* Mg2HgSeTe2 (I-4m2): PET-OMAD-S (machine-learned potential) volume 31 Å³ per atom
* distrontium cuprate (Immm, #71): revTPSS calculated band gap 0.0 eV; vs measured: band gap 1.5 eV (single-chain cuprate)
* alpha-Zr (P63/mmc), -1.2% biaxial strain in the (0001) plane: PBEsol lattice constant a 3.147 Å, lattice constant c 5.174 Å, density 6.828 g/cm³, mean distance to the nearest neighbour 3.147 Å, shortest distance from Zr to its first shell of neighbours 3.147 Å, longest distance from Zr to its first shell of neighbours 3.161 Å; vs measured: unstrained Zr (P63/mmc): density 6490 kg/m³ (343 K); unstrained Zr (α, hcp, P63/mmc): a = 3.231, c = 5.148 Å (298 K)
* Pd4Pt2Si3 (Amm2): PBE volume 15 Å³ per atom
* cubic sodium magnesium fluoride: PBE volume 13 Å³ per atom; vs measured: NaMgF3 (Pnma): volume 11.18 Å³/atom (150 K, diffraction)
* AlGaAsP (Pmm2, #25), +1.2% biaxial strain in the (010) plane: PBE+D3(BJ) (remark: doubtful) electron effective mass 0.33 electron masses
* TiWTaC3 (P3m1, #156), -1.5% biaxial strain in the (0001) plane: r2SCAN density of states within about 0.2 eV of the Fermi level 0.330 states/eV per atom
* HfTi3Si3Ge (Pm, #6), +1.6% biaxial strain in the (010) plane, other dimensions held: PBEsol mean distance to the nearest neighbour 2.541 Å, shortest distance from Hf to its first shell of neighbours 2.636 Å, longest distance from Hf to its first shell of neighbours 2.958 Å
* HfZrTi2O8 (Pmm2, #25), +3.6% uniaxial strain along [001]: MACE-MPA-0+D3(BJ) (machine-learned potential) (remark: without LO-TO splitting) highest zone-center phonon 648 cm⁻¹
* MgCdS2 (R3m), -1.5% biaxial strain in the (10-10) plane: PBEsol lowest optical phonon at the zone centre (negative if imaginary) 54.81 cm⁻¹, mean electronic relative permittivity 5.083, long-wavelength refractive index (mean over directions) 2.255
* PdNiSi2 (P21, #4): PBEsol density of states within about 0.2 eV of the Fermi level 0.307 states/eV per atom
* MnSiCl6 (R3): rev-vdW-DF2 formation energy -1.2 eV per atom
* Au2InSnSb2 (R3m, #160), +1.5% uniaxial strain along [0001]: PBE calculated band gap 0.0 eV
* HgTe (P3221): r2SCAN calculated band gap 0.6 eV; vs measured: HgTe (F-43m): band gap 0 eV (a semimetal, at an unstated temperature)
* Ga2PAs (P3m1, #156), on the lattice of In2PAs: PBE (remark: without LO-TO splitting) highest zone-center phonon 252 cm⁻¹
* PdCd3 (Pm-3m, #221), -1.5% uniaxial strain along [001]: vdW-DF2 (remark: without LO-TO splitting) highest zone-center phonon 133 cm⁻¹
* alpha-cristobalite silica: PET-OMat-S (machine-learned potential) volume 15 Å³ per atom; vs measured: volume 14.40 Å³/atom (338 K, diffraction)
* Bi2S2Te (I41md, #109): LDA calculated band gap 1.3 eV
* Al2PAs (Cm, #8), +1.6% biaxial strain in the (001) plane: PET-OMat-S (machine-learned potential) energy relative to the unstrained cell 5.844 meV/atom, mean in-plane stress, positive in tension 2.563 GPa
* Sc7InN8 (P2/m, #10), +1.5% biaxial strain in the (001) plane: PET-OMat-S+D3(BJ) (machine-learned potential) volume 12 Å³ per atom
* K2LiGaH6 (Fm-3m, #225), at 3 GPa: PBEsol lattice constant a 7.508 Å, density 2.525 g/cm³, mean distance to the nearest neighbour 1.968 Å, mean distance from the Li site to its 6 nearest neighbours 1.985 Å
* Zn3Sc2O6 (R3m, #160): SevenNet-l3i5 (machine-learned potential) shear modulus (Hill average) 50.37 GPa, Young's modulus (Hill average) 135.1 GPa, elastic constant C11 223.1 GPa, elastic constant C12 132.5 GPa, elastic constant C13 82.63 GPa, elastic constant C33 233.7 GPa
* ZnSn3 (P63/mmc, #194): r2SCAN volume 24 Å³ per atom
* Ba2HfZrO6 (P4/mmm, #123), -1.5% uniaxial strain along [110]: HSE06@PBE calculated smallest direct gap 5.269 eV
* Na6LiAgS4 (C2/m, #12), -1% biaxial strain in the (010) plane: PBEsol lattice constant a 13.89 Å, lattice constant b 6.861 Å, lattice constant c 6.317 Å, density 2.339 g/cm³, mean distance to the nearest neighbour 2.535 Å, shortest distance from Na to its first shell of neighbours 2.731 Å
* HfTiS2Se2, two-dimensional structure, +1.5% uniaxial strain along a shortest lattice vector, other dimensions held: r2SCAN energy relative to the unstrained cell 1.903 meV/atom, uniaxial stress, positive in tension 1.179 N/m
* Li6ZnO4 (P42/nmc), +0.5% biaxial strain in the (001) plane: HSE06@PBE calculated band gap 5.3 eV
* Ba3GeSe4 (P4/mmm, #123): PBEsol electron effective mass 0.22 electron masses
* CdMg2O3 (P3m1, #156): WC calculated smallest direct gap 0.309 eV
* Hf3Mo2N5 (Immm, #71), on the lattice of Hf3Ti2N5: PW91 density of states within about 0.2 eV of the Fermi level 0.436 states/eV per atom
* PbHgSe2 (P3m1, #156): rev-vdW-DF2 formation energy -0.2 eV per atom
* TiNbO4 (I-4m2, #119), -1.2% biaxial strain in the (001) plane: vdW-DF magnetic moment 0.1 μB per atom